Calculations on Ni4CoCu3O8 (R-3m) with r²SCAN (remark: doubtful) yield a net magnetic moment of 0.6 μB/atom. Calculations on Fe2 Ga2 O5 (P-3m1) (opposite spins on successive (11-20) layers) with rVV10 yield a net magnetic moment of 0.0 μB/atom. Calculations on Cl4 Os1 (Cmmm) (-1% equibiaxial strain in (001)) with r2SCAN+D3(BJ) yield a net magnetic moment of 0.0 μB/atom. With DFT-LDA, we obtain for Co2 Cr1 N1 Pd1 (P4/mmm) a net magnetic moment of 0.5 μB/atom. With DFT-LDA, we obtain for Fe1 O6 Pb1 Te1 (P312) a net magnetic moment of 0.2 μB/atom. With GGA-PBEsol, we obtain for ThCr2Si2-type NpFe2Ge2 (remark: doubtful) a net magnetic moment of 0.5 μB/atom. Calculations on Co1 Cu1 O4 (Cmmm) with r²SCAN yield a net magnetic moment of 0.6 μB/atom. With HISS, we obtain for Al1 Gd1 Pd1 (P-62m) a net magnetic moment of 2.5 μB/atom. Calculations on Mn1 Sb4 Se8 (R-3m) (+1.6% equibiaxial strain in (0001)) with r²SCAN yield a net magnetic moment of 0.3 μB/atom. With r²SCAN, we obtain for Co5Cu2 (Immm) a net magnetic moment of 1.3 μB/atom. Calculations on Co2 Ga1 Ir2 Mn2 Si1 (P-4m2) (-0.75% equibiaxial strain in (001)) with r²SCAN yield a net magnetic moment of 1.1 μB/atom. With r²SCAN, we obtain for Li3 O4 Rh1 (I4/mmm) a net magnetic moment of 0.3 μB/atom. Calculations on HfRhCoGa (F-43m) (+3.6% shear strain between [110] and [001]) with rMS-RPBEl yield a net magnetic moment of 0.3 μB/atom. Calculations on Cu2 Mn1 S4 Sb1 (Fmm2) (collinear up-up-down state) with r²SCAN yield a net magnetic moment of 0.2 μB/atom. Calculations on Ba2CoZnO2S2 (P3m1) (+3.6% biaxial strain in the (0001) plane) with PBEsol+SOC yield a net magnetic moment of 0.4 μB/atom. Calculations on P1 Se1 V1 (Immm) (+2.25% equibiaxial strain in (001)) with HSE yield a net magnetic moment of 0.3 μB/atom. Calculations on Fe1 Mn3 Nb4 (Pmmm) (biaxially strained by +1.6% in the (010) plane, cell otherwise fixed) with r²SCAN yield a net magnetic moment of 0.2 μB/atom. With vdW-DF-C09, we obtain for Ag1 B2 Br8 Ni1 (P-3m1) a net magnetic moment of 0.1 μB/atom. With r²SCAN, we obtain for Fe1 Ga1 Ni1 Ti1 (F-43m) (remark: not the ground state; doubtful) a net magnetic moment of 0.3 μB/atom. Calculations on B1 Co2 (I4/mcm) (uniaxial [110] strain of +1%, laterally clamped) with r²SCAN yield a net magnetic moment of 0.9 μB/atom. As measured, B1 Co2 (I4/mcm) has a net moment of 0.54 μB/atom (at a low temperature, by magnetometry, on a single crystal). Calculations on VMnCoNi (Pmmm) with GGA-PBEsol (remark: doubtful) yield a net magnetic moment of 0.4 μB/atom. Calculations on Ce1 In1 O1 Se2 (P4/nmm) with r2SCAN+SOC yield a net magnetic moment of 0.1 μB/atom. With r²SCAN, we obtain for Bi1 Cu1 Fe1 (P4/nmm) a net magnetic moment of 0.9 μB/atom. Calculations on Ag2FeSnS4 (Fmm2) with r²SCAN yield a net magnetic moment of 0.0 μB/atom. With DFT-LDA, we obtain for Bi1 Sb1 U1 (P4/nmm) (+3.6% equibiaxial strain in (001)) a net magnetic moment of 0.0 μB/atom. Calculations on Ag3 Co2 Ru3 (Amm2) with GGA-PBEsol yield a net magnetic moment of 0.3 μB/atom. Calculations on ScNb3Co8 (R3m) (on the lattice of ScZr3Co8) with r²SCAN yield a net magnetic moment of 0.9 μB/atom. With GGA-PBEsol, we obtain for stannite-type CuMn2InSe4 (I-42m) (uniaxial [110] strain of +1%, laterally clamped) a net magnetic moment of 0.0 μB/atom. Calculations on Fe2 Ge2 Y1 (I4/mmm) (+2.25% equibiaxial strain in (001)) with MVS yield a net magnetic moment of 1.0 μB/atom. Calculations on Ni6 Pd3 Pt1 (Cm) (Cm ordering, 36% unlike pairs) with HISS yield a net magnetic moment of 0.8 μB/atom. With LC-ωPBE, we obtain for Ba1 Gd1 I1 O6 (P312) a net magnetic moment of 0.8 μB/atom. With HSE12s, we obtain for Sn3 U1 (Pm-3m) (remark: not the ground state; doubtful) a net magnetic moment of 0.7 μB/atom.